When triclinic Y₄Al₃GaO₁₂ (space group P1̄) is calculated with GGA-PBEsol, the volume is 10 Å³/atom.

When orthorhombic BaCa₂Zn₁₁ (space group Immm) is calculated with r²SCAN, the volume is 19 Å³/atom.

When orthorhombic Nb₆TaMo (space group Cmcm) is calculated with GGA-PBEsol, the volume is 17 Å³/atom.

We ran r²SCAN on orthorhombic Mg₅VRh₆ (space group Cmmm) and found that its volume is 14 Å³/atom.

When trigonal Ba₂Zn₆In (space group P3̄m1) is calculated with GGA-PBEsol, the volume is 22 Å³/atom.

We ran GGA-PBEsol on tetragonal HfZrTi₂Fe₄Ir₄Ga₄ (space group I4̄2m) and found that its volume is 14 Å³/atom.

When tetragonal NbAu₂ (space group I4/mmm) is calculated with r2SCAN+SOC, the volume is 17 Å³/atom. In experiments on NbAu2 (P6/mmm), the volume is 16.89 Å³/atom (diffraction).

We ran GGA-PBEsol on triclinic Fe₈Pt₆CoPd (space group P1̄) and found that its volume is 13 Å³/atom.

We ran GGA-PBEsol on rhombohedral Sc₂AsSb (space group R3̄m) and found that its volume is 22 Å³/atom.

When monoclinic InGaV₂O₈ (space group P2) is calculated with HSE06, the volume is 10 Å³/atom.

We ran vdW-DF-C09 on rhombohedral CrSb₃S₈ (space group R3̄m) and found that its volume is 22 Å³/atom.

We ran SOGGA on trigonal Pt₄Ag₂Se₃S₃ (space group P3m1) and found that its volume is 19 Å³/atom.